Simulation summary

Formula, Space group, Case, Theory, Calculated minimum direct band gap [eV], expt.
ScBiS3, "P2_1/m, #11", -, HISS+SOC, 1.986, -
Cu2GeSSe2, Cmc21, "(100) surface, 17.3 Å film", HSEsol+SOC, 1.282, -
Mg3S2Se(010), "Immm, #71", 13.2 Å slab, DFT (LDA), 2.402, -
InAlSbAs, P3m1, "(11-20) surface, 13.0 Å film", DFT-HSE06, 1.401, -
CsAuSe3(001), "C2/c, #15", 14.1 Å slab, r²SCAN+SOC, 1.823, -
InSb3Se6, "P2_1/m, #11", -, DFT (LDA), 0.375, -
InGaAl2O6, C2/c, "(001) surface, 7.8 Å film", DFT-HSE06, 3.005, -
Bi2S2Se(010), "Immm, #71", 5.5 Å slab, DFT-HSE06, 1.951, -
B-Ta2O5(001), -, 8.0 Å slab, HSEsol, 4.436, "bulk Ta2O5 (Amm2): band gap 4.0 eV (powder, diffuse reflectance)"
AgPbAsS3(001), "P2_1/c, #14", 3.6 Å slab, DFT-HSE06, 2.556, -
Rb2ZrBr6, -, "slab model of the (111) surface, ≈12-Å-thick layer with the outermost Rb substituted by K, indices in the ordered crystal's lattice basis", DFT-PBEsol, 2.761, -
KPbP(11-20), "P6_3mc, #186", 6.2 Å slab, DFT-HSE06, 1.047, -
Cd3HgS4(110), "Pmn2_1, #31", 10.8 Å slab, HSEsol, 2.233, -
BaAg2SiSe2Te2, Fmm2, "(110) surface, 3.6 Å film", DFT-PBEsol, 1.882, -
FrK2NbO4, "I-42m, #121", -, DFT-HSE06, 5.076, -
In5NP2As2(010), "Cm, #8", 4.1 Å slab, HISS, 2.670, -